Calculated properties

Formula  Space group  Functional  Result  experiment
Ca₂RuO₄  Cmce  r2SCAN  lattice constant a 12.52 Å; lattice constant b 5.287 Å; lattice constant c 5.289 Å; density 4.654 g/cm³; mean distance to the nearest neighbour 2.069 Å; shortest distance from O to its first shell of neighbours 1.934 Å  -
K₅SnAs₃  P2₁/c  PBEsol  lattice constant a 9.194 Å; lattice constant b 8.253 Å; lattice constant c 17.73 Å; density 3.105 g/cm³; mean distance to the nearest neighbour 3.019 Å; β of the conventional cell 121.0 °  a = 9.219 Å (single crystal, 293 K, single-crystal X-ray diffraction, on the paper's own axes)
Na₂SO₄-V  -  r2SCAN  lattice constant a 5.837 Å; lattice constant b 9.690 Å; lattice constant c 12.22 Å; density 2.730 g/cm³; mean distance to the nearest neighbour 1.718 Å; shortest distance from Na to its first shell of neighbours 2.314 Å  a = 5.868, b = 9.829, c = 12.302 Å (diffraction, on the paper's own axes), density 2.69 g/cm³ (288 to 298 K)
SbGaSe₂Te  R3m  PBE+D3(BJ)  lattice constant a 4.001 Å; lattice constant c 27.73 Å; density 6.184 g/cm³; mean distance to the nearest neighbour 2.764 Å  -